Computed values

Task: estimate the r2SCAN result for Y$_{5}$CuSe$_{4}$ [C2/m].
Answer: average volume per atom 24.0 Å3/atom

Q: What does r2SCAN give for a (131)-oriented surface of Sc$_{6}$N$_{5}$ [C2/m]?
A: The E$_{vac}$ − E$_{F}$ is 2.50 eV.

Q: What does r2SCAN give for a neutral oxygen monovacancy in LiNbO3-type lithium osmate (under oxygen-rich conditions)?
A: The formation energy is 4.19 eV.

Task: estimate the r2SCAN result for KSmO$_{2}$ [R-3m].
Answer: D$_{calc}$ 5.39 g/cc and formation energy with respect to competing phases -129 meV/atom
As measured, it has a density of 5.45 g/cm³ (α-NaFeO2 type, X-ray density).

Task: estimate the HSEsol result for Ca$_{5}$Pb$_{2}$MgBr$_{16}$ [Cm].
Answer: net magnetization 0.00 Bohr magnetons per atom

Task: estimate the r2SCAN result for NaInTe$_{2}$ [I4/mcm].
Answer: enthalpy of formation -0.75 eV atom⁻¹

Q: What does HSE06 give for Ba2LuSbO6 [Fm-3m]?
A: The average volume per atom is 14.6 Å3/atom.

Q: What does HSE06 with spin-orbit coupling give for Ag$_{2}$HgGeTe$_{3}$S [Cm]?
A: The calculated electronic band gap is 0.60 eV.

Q: What does r2SCAN give for γ-BaAlF5 [P21]?
A: The enthalpy of formation is -4.06 eV atom⁻¹.

Q: What does RPBE give for a (100)-oriented surface of FeCo$_{6}$In$_{3}$ [P2$_{1}$/m] (remark: on (100), C next to Co, O to Co and In)?
A: The dissociation barrier of adsorbed CO$_{2}$ (RPBE) is 1.26 eV, the DFT-RPBE CO$_{2}$ dissociation barrier starting from the gas-phase molecule is 0.698 eV, the E$_{ads}$(dissociated CO$_{2}$, adjacent fragments, RPBE) is -0.33 eV and the transition-state energy E$_{TS}$ for dissociative adsorption of CO$_{2}$ with the RPBE functional is 0.70 eV.

Q: What does r2SCAN give for VCr2B4 [Immm]?
A: The bulk modulus is 226 GPa.

Q: What does r²SCAN+U give for Li$_{4}$Mn$_{3}$Ti$_{5}$O$_{16}$ [Cm]?
A: The G-modulus is 69 GPa and the Young's modulus of elasticity is 178 GPa.

Task: estimate the HSE06 result for gadolinium oxyhydride [Pnma].
Answer: calculated minimum direct band gap 4.47 eV and calculated E$_{gap}$ with SO coupling 3.84 eV

Task: estimate the r²SCAN+U result for Na$_{4}$CoO$_{3}$ [Cc].
Answer: enthalpy of formation -1.42 eV atom⁻¹

Q: What does r2SCAN give for the (130) surface of Sc5Rh2Al4 [Pbam]?
A: The E$_{vac}$ − E$_{F}$ is 3.90 eV.

Task: estimate the the study of adsorption in HSE06+D4 (starting from r²SCAN+rVV10's structures) result for a (100)-oriented surface of FePdSb$_{6}$ [Pn-3] (slab: large).
Answer: HSE06-D4 adsorption energy of NH$_{3}$ -1.35 eV

Q: What does r2SCAN give for a neutral Ni vacancy in Sc3Ni6Pb5 [Immm]?
A: The change in total supercell magnetisation on introducing a vacancy is 0.00 μ_B.

Q: What does r2SCAN give for a (110)-oriented surface of ZnGaAlTe$_{4}$ [I-4] (remark: may be polar)?
A: The E$_{surf}$ is 0.46 J m-2.

Task: estimate the a fit to the RPA's screening (on r²SCAN's bands) result for cesium magnesium iodide [P6$_{3}$/mmc].
Answer: inverse screening length 1.16 Å⁻¹

Task: estimate the HSE06 with spin-orbit coupling result for ZrSbSe [C2/m].
Answer: E$_{g}$(HSE06) − E$_{g}$(HSE06+SOC) 0.00 eV

Task: estimate the r2SCAN result for a (113)-oriented surface of HfCuGe$_{2}$ [P4/nmm].
Answer: E$_{vac}$ − E$_{F}$ 4.21 eV

Q: What does r²SCAN+rVV10 give for BaLa$_{2}$ZnS$_{5}$ [I4/mcm]?
A: The average volume per atom is 24.0 Å3/atom.
As measured, it has a volume of 24.20 Å³/atom (diffraction).

Q: What does HSE06 give for LiTl$_{3}$Mo$_{2}$O$_{8}$ [P6$_{3}$mc]?
A: The enthalpy of formation is -1.69 eV atom⁻¹.

Q: What does r2SCAN give for SmMgCo [Cmcm]?
A: The D$_{calc}$ is 5.69 g/cc, the formation energy with respect to competing phases is 28 meV/atom and the total DOS at the Fermi energy is 0.43 per eV per atom.

Q: What does G₀W₀@r²SCAN give for CdZnTe$_{2}$ [I-42d]?
A: The calculated E$_{g}$^G₀W₀ is 2.05 eV.

Task: estimate the DD-RSH-CAM with spin-orbit coupling result for MgZn$_{3}$Se$_{4}$ [I-42m].
Answer: calculated electronic band gap 3.24 eV

Q: What does HSE06 give for Hf$_{4}$Os$_{7}$Ge$_{6}$ [Im-3m]?
A: The calculated minimum direct band gap is 0.41 eV.

Q: What does PBE0 give for LiAg$_{7}$Au$_{8}$F$_{32}$ [I422]?
A: The calculated electronic band gap is 4.21 eV.

Task: estimate the G0W0 with spin-orbit coupling result for pyrite-type zinc diselenide [Pa-3].
Answer: calculated electronic band gap 1.72 eV

Q: What does r²SCAN+U give for a (110)-oriented surface of Ca$_{2}$NiCoSi$_{4}$O$_{12}$ [C2] (remark: with the H2O split)?
A: The E$_{ads}$(H$_{2}$O) on a metal or metalloid ion is -1.37 eV and the E$_{ads}$(H$_{2}$O) − E$_{ads}$(NH$_{3}$) on a metal or metalloid ion is -0.10 eV.

Q: What does r²SCAN+rVV10 give for a (100)-oriented surface of Na$_{2}$UGeO$_{6}$ [P2$_{1}$/m]?
A: The ionisation potential from a semi-local functional is 5.93 eV and the depth of the conduction band minimum below the vacuum level in semilocal DFT is 3.56 eV.

Task: estimate the r2SCAN result for the (210) surface of Rh2Pt [Pnma].
Answer: E$_{vac}$ − E$_{F}$ 5.34 eV